Q: What does r2SCAN give for ruthenium monoboride in Immm?
A: The ρ(300 K) is 6.6 uOhm cm.

Q: What does PBEsol give for rock-salt CaO in Fm-3m (-3% uniaxial strain along [110])?
A: The E(ε) − E(0) is 7.770 meV/atom and the uniaxial tensile stress (negative in compression) is -6.143 GPa.

Q: What does r2SCAN give for In2Ga4AlP7 in Imm2 (-1% axial strain in the [100] direction) (remark: without LO-TO splitting)?
A: The highest phonon wavenumber at q = 0 (without LO–TO splitting) is 456 1/cm.

Task: estimate the WC result for CaCd2Ag2 in I4/mmm (remark: doubtful: it includes the strain energy of another functional's geometry).
Answer: formation energy from the elements -0.16 eV per atom

Task: estimate the LDA result for ordered Si0.5Ge0.5 in P63mc ((10-10) biaxial strain, ε_∥ = +1%, ε_⊥ = 0).
Answer: lowest optical-branch frequency at the BZ center (negative for an imaginary mode) 65.38 1/cm

Task: estimate the PBEsol result for Ca2Ga2In in Immm.
Answer: calculated E_gap 0.00 eV

Q: What does r2SCAN give for Fe6ZnGe in P4/mmm ((001) biaxial strain, ε_∥ = +1.6%, ε_⊥ = 0)?
A: The magnetization M is 1.87 μB per atom.

Task: estimate the r2SCAN result for La2Ir2GeSi in P4mm.
Answer: ρ 9.524 g/cm³, mean nearest-neighbour distance 2.678 Å, lattice parameter along the a axis 4.141 Å, c 7.759 Å and mean Ir-site bond distance (CN = 4) 2.489 Å

Task: estimate the OFR2 result for TaWZr2C4 in P2/m.
Answer: average volume per atom 11.7 Å3/atom

Task: estimate the PET-OMat-S (machine-learned potential) result for SrHSI in P63mc.
Answer: lowest optical-branch frequency at the BZ center (negative for an imaginary mode) 40.98 1/cm

Q: What does PET-MAD-S 1.6 (machine-learned potential) give for SrRh2Sb2 in P3221 (remark: without LO-TO splitting)?
A: The highest phonon wavenumber at q = 0 (without LO–TO splitting) is 266 1/cm.

Task: estimate the PBEsol result for ordered Hf0.2Zr0.8 in Immm (biaxial ε_∥ = +1%, (010) plane).
Answer: calculated E_gap 0.00 eV

Q: What does optPBE-vdW give for wolframite-type gallium niobate?
A: The m_e* is 1.10 m_0.

Q: What does PBEsol give for ordered Ga0.5Al0.5N in P3m1?
A: The lowest optical-branch frequency at the BZ center (negative for an imaginary mode) is 181.2 1/cm, the direction-averaged lattice contribution to the thermal conductivity at 300 K is 168.7 W m-1 K-1, the lattice contribution to the thermal conductivity normal to the c axis at 300 K is 193.8 W m-1 K-1 and the average κ_L at 300 K (isotopically pure) is 181.0 W m-1 K-1.

Q: What does PBEsol give for BaSrAlNbO6 in F-43m?
A: The ε_∞ (isotropic average) is 4.795, the n_∞ (orientational average) is 2.190 and the birefringence (n_e − n_o) is 0.000.

Task: estimate the PBEsol result for Fe2P-type CoNiP.
Answer: lowest optical-branch frequency at the BZ center (negative for an imaginary mode) -29.37 1/cm

Q: What does HISS give for Nb3Ni in Pm-3n?
A: The lowest optical-branch frequency at the BZ center (negative for an imaginary mode) is 95.92 1/cm.

Task: estimate the PBEsol result for Sr2CuAl in R3m.
Answer: K_0 20 GPa

Task: estimate the PBEsol result for Rb2NbMnF6 in Fm-3m (remark: doubtful).
Answer: directional harmonic mean hole mass ⟨1/m_h*⟩⁻¹ 7.203 m_0

Task: estimate the PET-OMat-S (machine-learned potential) result for WPt in P-1.
Answer: formation energy from the elements -0.17 eV per atom

Task: estimate the AM05 result for SnSi3 in P3m1.
Answer: calculated E_gap 0.00 eV

Task: estimate the HSE06 result for KNa2SbO4 in I-42m.
Answer: formation energy from the elements -1.64 eV per atom

Task: estimate the r2SCAN result for half-Heusler YNiBi.
Answer: directional harmonic mean hole mass ⟨1/m_h*⟩⁻¹ 0.167 m_0
Measurements on it find a hole mass of 0.4 m_e (powder, 300 K, density-of-states mass from Seebeck and Hall data).

Q: What does r2SCAN give for BaScAgTe2Se in Cmcm?
A: The ρ is 5.956 g/cm³, the mean nearest-neighbour distance is 2.827 Å, the lattice parameter along the a axis is 4.375 Å, the length of lattice vector b is 14.70 Å, the c is 10.83 Å and the average bond length from Se to its 3 closest atoms is 2.721 Å.